| Compound | Symmetry | Case | Theory | Volume [Å³ per atom] | measured |
|---|---|---|---|---|---|
| B1 C2 Zr3 | I4/mmm | at 16 gigapascals | PBE | 12.6 | - |
| barium indium niobate | P4/mmm | ε_biax = -1% in the (001) plane | PBE | 14.6 | - |
| Ge11Sn | P3m1 | - | SevenNet-0 (machine-learned potential) | 24.8 | - |
| hexagonal-diamond Ge | P63/mmc | - | PET-MAD-S 1.6 (machine-learned potential) | 23.0 | Ge (Fd-3m): volume = 22.63 Å³/atom (diffraction) |
| Ba1 Bi1 Na1 O6 Zr1 | P4/nmm | - | r2SCAN | 14.5 | - |
| Pt2GeSi | P4/mmm | at 4 GPa | PET-OMat-S (machine-learned potential) | 15.3 | - |
| Al2 Ni1 Ta1 | I4/mmm | at 6 gigapascals | optB88-vdW | 14.4 | - |
| Swarts reagent | Pm3̄m | - | PET-MAD-S 1.6 (machine-learned potential) | 21.3 | SbF3 (Ama2): volume = 16.76 Å³/atom (diffraction) |
| Lu1 O7 Si2 Y1 | C2 | - | PBE | 13.2 | - |
| 2H β-gallium monoselenide | - | - | PBEsol+D3 | 23.8 | volume = 24.24 Å³/atom (diffraction) |
| Sc2InGa3N6 | Pm | -0.75% biaxial strain in the (010) plane | PBEsol | 10.5 | - |
| dipotassium telluride | P6₃/mmc | - | MACE-MPA-0 (machine-learned potential) | 38.1 | K2Te (Fm-3m): volume = 46.50 Å³/atom (diffraction) |
| Se3 Te1 Zn4 | P4̄3m | at 2 gigapascals | r2SCAN+D3(BJ) | 22.9 | - |
| L12-ordered Au₃Ag | - | - | PBEsol | 17.1 | - |
| wurtzite gallium monoarsenide | - | uniaxial strain ε = +1.2% along [112̄0] | PBEsol | 22.8 | unstrained GaAs (F-43m): volume = 22.59 Å³/atom (diffraction) |
| anti-K2NiF4-type Ca₄Bi₂O | - | - | LDA | 24.9 | - |